Simulation summary

In experiments on ScVO4 (I41/amd), the volume is 11.79 Å³/atom (296 K, diffraction). LDA+U gives scheelite-type ScVO4 (#88) a volume of 10.0 Å³/atom. In experiments on unstrained Cu3N (Pm-3m), the volume is 13.87 Å³/atom (diffraction). CAM-B3LYP predicts that Cu3N (Pm-3m) (+3% uniaxial strain along [111]) has a volume of 14.2 Å³/atom. In experiments on C (Fd-3m), the volume is 5.67 Å³/atom (303 K, diffraction). r²SCAN+D3(BJ)-ATM predicts that diamond (C) has a volume of 5.6 Å³/atom. DFT (LDA) gives Zr4AgAl3 (#47) a volume of 18.4 Å³/atom. SCAN+rVV10 gives BeAg2Br4 (#121) a volume of 27.9 Å³/atom. DFT-r2SCAN gives Al2Ga2P2AsSb (#25) a volume of 23.0 Å³/atom. optPBE-vdW predicts that Hf2TaNi (#123) has a volume of 18.2 Å³/atom. DFT-HSE06 gives Ta3Mn3Ir3AlTl2 (#44) a volume of 15.2 Å³/atom. PET-OMat-S (machine-learned potential) gives Ga2NSb (#26) (-1.2% axial strain in the [100] direction) a volume of 19.2 Å³/atom. DFT-HSE06 gives MgMnTeO6 (#149) (remark: not the ground state) a volume of 10.7 Å³/atom. PET-OMAD-S (machine-learned potential) gives Y2PdRh (#123) a volume of 20.0 Å³/atom. DFT-PBEsol predicts that Sr5CaAg4Zn2 (#12) (P = 2 GPa) has a volume of 26.0 Å³/atom. rVV10 gives BaSe2O6 (R3) a volume of 24.0 Å³/atom. DFT-r2SCAN predicts that CuAlTe2 (I-42d) (-3% biaxial strain in the (100) plane) has a volume of 26.6 Å³/atom. As measured, CdSe (P63mc) has a volume of 28.05 Å³/atom (diffraction). DFT (LDA) gives wurtzite CdSe a volume of 26.9 Å³/atom. DFT-PBEsol gives half-Heusler ZnNiSb a volume of 16.7 Å³/atom. When Ti3Au (Pm-3m) is measured, the volume is 17.83 Å³/atom (diffraction). MACE-MPA-0 (machine-learned potential) predicts that Ti3Au (#123) has a volume of 17.1 Å³/atom. SevenNet-0 (machine-learned potential) predicts that CdSnS2 (P4/mmm) has a volume of 22.9 Å³/atom. PET-OMat-S (machine-learned potential) predicts that Al3CoNi2 (#123) has a volume of 11.9 Å³/atom. HISS+SOC predicts that Ti3TaIn2 (#123) (P = 10 GPa) has a volume of 17.1 Å³/atom. MS-B86bl gives Hf2Nb3Pt (#166) a volume of 18.8 Å³/atom. When unstrained CrPt3 (Pm-3m) is measured, the volume is 14.52 Å³/atom (diffraction). DFT-HSE06 predicts that L12 CrPt3 (#221) ((001) in-plane biaxial strain of +0.75%) has a volume of 14.8 Å³/atom. AM05+SOC predicts that LiBiOSe (#129) ((001) in-plane biaxial strain of -0.75%) has a volume of 17.4 Å³/atom. DFT-r2SCAN predicts that HfTi2SnC4 (#156) has a volume of 14.4 Å³/atom. DFT-r2SCAN predicts that Fe3Zn (P4/mmm) has a volume of 12.3 Å³/atom. DFT (LDA) gives Y3CuAl5 (P-62m) a volume of 19.3 Å³/atom. GAM predicts that Sr2RhGa (#160) has a volume of 33.3 Å³/atom. DFT-r2SCAN predicts that Hg8SeTe7 (P-4m2) has a volume of 34.7 Å³/atom. MACE-MPA-0 (machine-learned potential) predicts that Rh4GaAl3 (#123) has a volume of 13.6 Å³/atom. DFT-PBEsol predicts that RbKTl2BrCl3 (Pm) has a volume of 33.3 Å³/atom. DFT (LDA) gives Sr2ZnO2Br2 (#12) ((100) in-plane biaxial strain of -1%) a volume of 20.1 Å³/atom. DFT-PBEsol predicts that Ge2SiC (#25) ((001) in-plane biaxial strain of +1.5%) (remark: doubtful: the k-mesh, or the interpolation on it, may be too coarse) has a volume of 16.1 Å³/atom.